Computed values

trigonal ordered In0.25Ga0.375Al0.375As (P3m1, no. 156), -0.8% (10-10) biaxial strain by DFT (PBEsol) → average volume per atom 23.9 Å³ per atom
hexagonal Mo3VS8 (P-6m2, no. 187), external pressure of 3 GPa by DFT (LDA) → mean density of states in a window of roughly ±0.4 eV centred on EF 0.226 states/eV per atom, highest spin magnetic moment among all atomic sites 0.000 Bohr magnetons
Mn2FeCo (Imm2) by SOGGA → mean density of states in a window of roughly ±0.2 eV centred on EF 1.229 states/eV per atom, mean Fermi speed 2.224 10⁵ m/s, spin polarization near EF 35.43 %, highest spin magnetic moment among all atomic sites 2.099 Bohr magnetons
triclinic C6H22F4N2Sn (P-1, no. 2) by r2SCAN+D3(BJ) (remark: doubtful) → orientationally averaged effective hole mass (harmonic average) 6.117 m0
tetragonal Al5PtNi2 (I4/mmm, no. 139) by hybrid DFT (HSE06) → ΔEf -0.65 eV atom⁻¹
Co5Ni3Cu2 (Amm2) by SevenNet-l3i5 (machine-learned potential) → compression modulus 215 GPa
trigonal RbLiPbF6 (P312, no. 149), at the lattice parameters of RbLiGeF6 by DFT (PBEsol) → electron effective mass 0.99 m0
trigonal CuAu2In2 (P-3m1, no. 164) by DFT (LDA) → mean density of states in a window of roughly ±0.2 eV centred on EF 0.232 states/eV per atom
Ba4Sr3MgGe4 (Pm) by hybrid DFT (HSE06) → lattice parameter a 8.515 Å, length of lattice vector b 5.126 Å, c-axis lattice parameter 9.551 Å, crystallographic density Dx 4.491 g/cm^3, mean nearest-neighbour distance 3.230 Å, angle between the a and c axes of the conventional cell 91.68 degrees
orthorhombic Fe5Al3 (Cmmm, no. 65), -0.75% [001] uniaxial strain by BEEF-vdW → net magnetic moment μ 0.95 Bohr magnetons per atom
rhombohedral K2O (R-3m, no. 166) by MACE-MPA-0+D3(BJ) (machine-learned potential) → compression modulus 23 GPa
triclinic tetrathiafulvalene (C6H4S4), external pressure of 4 GPa by rVV10 → average volume per atom 12.0 Å³ per atom [lab value: C6H4S4 (P-1) at ambient pressure: volume = 14.46 Å³/atom (100 K, diffraction)]
FeCo2Al3 (I4/mmm) by DFT (r2SCAN) → ΔEf -0.42 eV atom⁻¹
XeF2 (I4/mmm), +0.75% uniaxial strain along [001] by PET-MAD-S 1.6+D3(BJ) (machine-learned potential) → average volume per atom 20.5 Å³ per atom
triclinic C20H16Br2 (P-1, no. 2) by r2SCAN+D3(BJ) (remark: doubtful: the cell isn't fully relaxed) → average volume per atom 10.3 Å³ per atom [lab value: volume = 10.60 Å³/atom (133 K, diffraction)]
Cu2ZnSiSSe3 (Cm) by DFT (r2SCAN) → orientationally averaged effective hole mass (harmonic average) 0.394 m0, median optical excitation energy 5.170 eV
orthorhombic PdGeS (Pca21, no. 29) by DFT (r2SCAN) → strong optical absorption onset E_onset at 10 μm⁻¹ 1.037 eV, reflectivity at 589 nm 54.01 %, refractive index at 589 nm 5.026, optical constant k at λ = 589 nm 2.720, refractive index at 193 nm 1.435, optical constant k at λ = 193 nm 1.790
tetragonal Zr3W2 (I4/mmm, no. 139) by MACE-MPA-0 (machine-learned potential) → average volume per atom 19.9 Å³ per atom
HfTi2S4Se2 (P-3m1) by HSE06+D3(BJ) → computed band gap Eg 0.49 eV
triclinic C10H6Se2 (P-1, no. 2), external pressure of 0.5 GPa by rVV10 → orientationally averaged effective hole mass (harmonic average) 1.737 m0
In4SnC2S (P-6m2) by PET-MAD-S 1.6 (machine-learned potential) → average volume per atom 18.5 Å³ per atom
monoclinic Nb2NiPt (P2/m, no. 10) by DFT (r2SCAN) → distance from niobium to the closest atom in its first coordination shell 2.620 Å, longest Nb–X distance (X = first-shell neighbor) 3.001 Å
Ti2FeIr2CuGa2 (P-4m2) by vdW-DF-cx → mean density of states in a window of roughly ±0.2 eV centred on EF 0.499 states/eV per atom, spin polarization near EF 23.19 %, highest spin magnetic moment among all atomic sites 1.115 Bohr magnetons
GaAlSe2 (P-6m2) by rev-vdW-DF2 → electron effective mass 0.55 m0
LuInSc2Tl4Se8 (C2/m), at 1 GPa by TASK → computed minimum direct band gap 0.236 eV
orthorhombic TaVB4 (Pmma, no. 51) by r2SCAN+rVV10 → average volume per atom 8.5 Å³ per atom
Nb4Co3Ni3Cu2 (Pm), -0.8% biaxial strain in the (001) plane by hybrid DFT (HSE06) → computed band gap Eg 0.00 eV
orthorhombic Zr3GeP (Cmcm, no. 63) by SOGGA11 → ΔEf -1.18 eV atom⁻¹
delafossite YCuO2 (R-3m, no. 166), +2% (0001) biaxial strain by DFT (r2SCAN) (remark: doubtful) → orientationally averaged effective hole mass (harmonic average) 2.709 m0
LiAgF2 (Pmma) by DFT (PBEsol) → average volume per atom 12.9 Å³ per atom
tetragonal Ni5PbAs (P4/mmm, no. 123) by RPA@r2SCAN → ΔEf -0.04 eV atom⁻¹
MgMnIn4Se8 (R3m) by PET-OMat-S (machine-learned potential) (remark: not the ground state) → average volume per atom 26.6 Å³ per atom